LaCu2InO4 (P-3m1), +1.5% equibiaxial strain in (0001) / HISS+SOC (remark: without LO-TO splitting) / highest-frequency Γ mode without LO–TO splitting 731 cm-1
PbHgBr2I2 (C2/m) / rVV10 (remark: without LO-TO splitting) / highest-frequency Γ mode without LO–TO splitting 120 cm-1
LiYSe2 (I41/amd) / r²SCAN (remark: without LO-TO splitting) / highest-frequency Γ mode without LO–TO splitting 193 cm-1
Hf5TiS6 (P-62m), +1% equibiaxial strain in (0001) / HSE (remark: without LO-TO splitting) / highest-frequency Γ mode without LO–TO splitting 361 cm-1
Y2CuAu (Fm-3m) / r²SCAN (remark: without LO-TO splitting) / highest-frequency Γ mode without LO–TO splitting 165 cm-1
gupeiite (Fe3Si), ε_[110] = -3.6%, uniaxial / HSE (remark: without LO-TO splitting) / highest-frequency Γ mode without LO–TO splitting 340 cm-1
Au2CuPd2Sn (R3m) / PET-MAD-S 1.6 (machine-learned potential) (remark: without LO-TO splitting) / highest-frequency Γ mode without LO–TO splitting 201 cm-1
NbOsAs (F-43m) / MACE-MPA-0 (machine-learned potential) (remark: without LO-TO splitting) / highest-frequency Γ mode without LO–TO splitting 177 cm-1
SnMoS2Te2 (P-6m2) / rVV10 (remark: without LO-TO splitting) / highest-frequency Γ mode without LO–TO splitting 317 cm-1
ZnTl2SnSb4 (I-42m) / r²SCAN (remark: without LO-TO splitting) / highest-frequency Γ mode without LO–TO splitting 179 cm-1
CuInGeS4 (I-4), +3% biaxial strain in the (100) plane / r²SCAN (remark: without LO-TO splitting) / highest-frequency Γ mode without LO–TO splitting 370 cm-1
hexagonal FeTe / GGA-PBEsol (remark: without LO-TO splitting) / highest-frequency Γ mode without LO–TO splitting 208 cm-1
InPO2S2 (P1) / GGA-PBEsol (remark: without LO-TO splitting) / highest-frequency Γ mode without LO–TO splitting 1007 cm-1
trigonal Se (P3121), +0.75% uniaxial strain along [1-100] / HSE06+D3 (remark: without LO-TO splitting) / highest-frequency Γ mode without LO–TO splitting 266 cm-1; vs lab value: unstrained Se (trigonal, P3121): highest zone-centre phonon 233 cm⁻¹ (vibrational spectroscopy)
TiTa2CN2 (P3m1) / PET-OMat-S (machine-learned potential) (remark: without LO-TO splitting) / highest-frequency Γ mode without LO–TO splitting 632 cm-1
COS (R3m), pressure: 1.5 GPa / DFT-LDA (remark: without LO-TO splitting) / highest-frequency Γ mode without LO–TO splitting 2031 cm-1; vs lab value: COS (R3m): highest zone-centre phonon 2004 cm⁻¹ (film, 65 K, infrared transmission at normal incidence)
Y3PS2 (Immm) / HSE (remark: without LO-TO splitting) / highest-frequency Γ mode without LO–TO splitting 328 cm-1
Rb3TeF (Pm-3m), +3% biaxial strain in the (001) plane / GGA-PBEsol (remark: without LO-TO splitting) / highest-frequency Γ mode without LO–TO splitting 207 cm-1
Lu3ScS8 (P1) / GGA-PBEsol (remark: without LO-TO splitting) / highest-frequency Γ mode without LO–TO splitting 510 cm-1
VTe2 (P-6m2) / rVV10 (remark: without LO-TO splitting) / highest-frequency Γ mode without LO–TO splitting 270 cm-1
LuCu4In (F-43m), +3.6% biaxial strain in the (001) plane / PET-MAD-S 1.6 (machine-learned potential) (remark: without LO-TO splitting) / highest-frequency Γ mode without LO–TO splitting 262 cm-1
Ca3N2 (P-3m1), -2.4% biaxial strain in the (10-10) plane / r²SCAN (remark: without LO-TO splitting) / highest-frequency Γ mode without LO–TO splitting 429 cm-1
Hf4AgSnN2 (P-6m2) / PET-OMat-S (machine-learned potential) (remark: without LO-TO splitting) / highest-frequency Γ mode without LO–TO splitting 507 cm-1
ordered AlAs0.4Sb0.6 (I-4m2), +2% equibiaxial strain in (001) / r²SCAN (remark: without LO-TO splitting) / highest-frequency Γ mode without LO–TO splitting 350 cm-1